{"formula": "rock-salt AlAs", "sg": "Fm-3m", "case": "(001) surface, 13.1 Å film", "xc": "PBEsol", "workfunction [eV]": 4.8}
{"formula": "Mo4S4Se3Te", "sg": "P3m1", "case": "neutral Mo vacancy defect (site 3 of 4), relative to the pure elements, supercell of 36 atoms", "xc": "PBE+D3(BJ)", "formation enthalpy [eV]": 5.7}
{"formula": "Zn2PI", "case": "sheet", "xc": "PBEsol", "remark": "doubtful", "ionization potential [eV]": 3.9}
{"formula": "B3 BeTe", "case": "(110) slab, 11.9 Å thick layer", "xc": "PBE", "electron affinity (EA) [eV]": 3.6}
{"formula": "ScGaAl2P4", "sg": "P4/mmm", "case": "(110) slab, 7.7 Å thick layer", "xc": "WC", "remark": "doubtful", "density of electronic states g(E) within roughly 0.2 eV on either side of the Fermi level [states/eV per atom]": 0.292}
{"formula": "hexagonal WSi2", "sg": "P6_222", "case": "(0001) slab, 11.1 Å thick layer", "expt.": "WSi2 (I4/mmm): work function = 4.62 eV", "xc": "r2SCAN", "workfunction [eV]": 4.3}
{"formula": "ordered Mo0.5W0.5Te2", "case": "2D slab", "xc": "PBEsol", "remark": "doubtful: the cell and its end members may not have kept one structure", "mixing energy relative to isostructural MoTe2 and WTe2 sheets [meV per atom]": -1.124}
{"formula": "MnP-type PdSi", "sg": "Pnma", "case": "(010) surface, 3.4 Å film", "xc": "SevenNet-l3i5 (machine-learned potential)", "γ_surf [J m⁻²]": 1.1}
{"formula": "Mg4SiGe", "sg": "P4/mmm", "case": "(101) surface, 10.9 Å film", "xc": "LDA", "average nearest-neighbor distance ⟨dNN⟩ [Å]": 2.683, "vertical distance between the film's topmost and bottommost nuclei [Å]": 8.718, "min. internuclear distance [Å]": 2.648}
{"formula": "wurtzite AlN", "case": "(10-10) slab, 5.4 Å thick layer", "expt.": "AlN (P63mc): electron affinity = 1.9 eV", "xc": "LDA", "electron affinity (EA) [eV]": 3.3}
{"formula": "ordered Ta0.5Nb0.5N", "sg": "Pmma", "case": "neutral N vacancy defect (next to 4 Nb and 2 Ta), relative to the pure elements, supercell of 32 atoms", "xc": "PBEsol", "formation enthalpy [eV]": 3.1}
{"formula": "Bi2O2S", "sg": "I4/mmm", "case": "O-site P, 1 out of 10", "xc": "LDA", "remark": "doubtful: it includes the strain energy of another functional's geometry", "substitution energy E_sub [eV]": 6.1}
{"formula": "Mg3Cu3As4", "sg": "P-43m", "xc": "PBE", "a-axis lattice constant [Å]": 5.887}
{"formula": "In2Ga2SSe3", "sg": "P3m1", "case": "In-site Co (next to 1 Ga and 3 Se), 1 out of 8", "xc": "PBE+D3(BJ)", "remark": "doubtful", "substitution energy E_sub [eV]": 1.7}
{"formula": "ordered Ta0.5Nb0.5S2", "sg": "P2/m", "xc": "WC", "density of electronic states g(E) within roughly 0.4 eV on either side of the Fermi level [states/eV per atom]": 0.503}
{"formula": "SnGeSi", "sg": "Cm", "case": "(010) slab, 4.2 Å layer with hydrogen surface passivation", "xc": "PBE", "electron affinity (EA) [eV]": 3.1}
{"formula": "Sr2PbO4", "sg": "Pbam", "case": "neutral Pb-on-Sr antisite, 28-atom simulation cell", "expt.": "Sr2PbO4 (Pbam): optical gap = 1.75 eV (roughly, at room temperature, by diffuse reflectance, on a powder)", "xc": "r2SCAN0", "calculated largest gap near EF [eV]": 2.945, "calculated HOMO-LUMO energy gap ΔEHL [eV]": 2.945}
{"formula": "Bi2O2Se", "sg": "I4/mmm", "case": "neutral Se vacancy defect, relative to the pure elements, supercell of 25 atoms", "xc": "PBEsol", "formation enthalpy [eV]": 2.6}
{"formula": "InGaNAs", "sg": "P3m1", "case": "(11-20) surface, 5.6 Å film", "xc": "PBE+D3(BJ)", "ionization potential [eV]": 5.1}
{"formula": "Ru2CoNi3Al6", "sg": "Cmmm", "case": "(010) surface, 18.7 Å film", "xc": "r2SCAN+rVV10", "workfunction [eV]": 5.0}
{"formula": "Ca2NiH4", "sg": "Cmmm", "case": "Ca-site Cd, 1 out of 8", "xc": "PBEsol", "density of electronic states g(E) within roughly 0.4 eV on either side of the Fermi level [states/eV per atom]": 0.272}
{"formula": "CoPd", "sg": "R-3m", "expt.": "CoPd (Fm-3m): saturation moment per atom = 1.16 μB (extrapolated to 0 K and infinite field, magnetic induction)", "xc": "PBE", "net magnetic moment μ [Bohr magnetons per atom]": 1.1}
{"formula": "α-Ta2C", "sg": "P-3m1", "case": "C-site N, 1 out of 9", "xc": "PBEsol", "density of electronic states g(E) within roughly 0.4 eV on either side of the Fermi level [states/eV per atom]": 0.277}
{"formula": "rutile SnO2", "case": "(100) slab, 11.9 Å thick layer", "expt.": "SnO2 (P42/mnm): electron affinity = 4.8 eV", "xc": "revPBE", "electron affinity (EA) [eV]": 6.3}